First-principles data

| crystal | symmetry | case | theory | remark | average volume per atom [Å^3/atom] | measured |
|---|---|---|---|---|---|---|
| Fe2ZrSb | P63/mmc | - | AM05 | not the ground state | 15.5 | - |
| CaSrBa2Li4P4 | C2/m | under uniaxial strain of -1.5% in the [100] direction | DFT (r2SCAN) | - | 22.8 | - |
| Ni8Li3ZnGe4 | I4/mmm | - | DFT (r2SCAN) | - | 11.7 | - |
| Cd7MgS6Se2 | P3m1 | - | DFT (PBEsol) | - | 25.4 | - |
| AlCu4La5 | P4/mmm | - | DFT (r2SCAN) | - | 24.9 | - |
| Ni4Pd2FeMn | P4/mmm | under biaxial strain of -0.5% in the (001) plane | PET-OMat-S (machine-learned potential) | - | 12.4 | - |
| C10H6Se2 | P-1 | at 0.5 GPa | r²SCAN+rVV10 | - | 11.1 | C10H6Se2 (P-1) at ambient pressure: volume = 12.25 Å³/atom (298 K, diffraction) |
| W2Pb2N5 | C2/m | - | DFT (PBEsol) | - | 16.4 | - |
| RuTi6TeSe | P-62m | - | r²SCAN+SOC | - | 16.9 | - |
| Na2IrF6 | P-31m | at 15 GPa | rev-vdW-DF2 | - | 11.0 | - |
| Li2MgI4 | Cmmm | - | LAK | - | 32.0 | - |
| Mg7S5Se2 | R-3m | - | DFT (PBEsol) | - | 18.2 | - |
| CuSiP2 | I-42d | - | r²SCAN+SOC | - | 17.7 | - |
| Al3Cu2Pd | P4/mmm | under biaxial strain of -0.8% in the (001) plane | DFT (PBEsol) | - | 13.2 | - |
| Ni3In3Co4 | P3m1 | - | PET-OMat-S (machine-learned potential) | - | 14.9 | - |
| AlInNSb | P21/m | - | DFT (PBEsol) | - | 18.8 | - |